crystal & space group & system & measured & theory & result \\
\hline
TiAl$_{3}$ (titanium trialuminide) & #25 & - & - & PET-OMat-S (machine-learned potential) & energy difference ΔE with respect to the C2/m phase -85.90 meV per atom \\
thiospinel tricobalt tetrasulfide & - & +2% isotropic strain within the (001) plane & - & DFT (PBE) & calculated bandgap energy 0.00 eV \\
Pb$_{2}$CaI$_{6}$ & #156 & biaxially strained by +1.5% in the (0001) plane, cell otherwise fixed & - & r2SCAN+D3(BJ) & directional harmonic mean hole mass ⟨1/m$_{h}$*⟩⁻¹ 1.064 m₀ \\
Cs2TeBr3I3 & R3m & - & - & DFT (PBE) & calculated bandgap energy 1.61 eV \\
BaPbSn2O6 & P4/mmm & -0.8% uniaxial strain along [110] & - & HSE06@PBE & calculated min. direct gap 3.578 eV \\
BaCO$_{3}$ (barium carbonate) & #12 & - & BaCO3 (Pnma): formation enthalpy -1213 kJ/mol (at 298 K) & DFT (PBE) & enthalpy of formation -2.23 eV atom⁻¹ \\
Cu$_{4}$Co$_{3}$Ni & #123 & - & - & DFT (PBE) & spin polarization P close to the Fermi level -65.19 %; maximum atom-resolved spin moment 1.776 μB \\
Sc$_{5}$Al$_{3}$N$_{8}$ & #166 & at p = 12 GPa & - & r2SCAN meta-GGA & electron effective mass 0.34 m₀ \\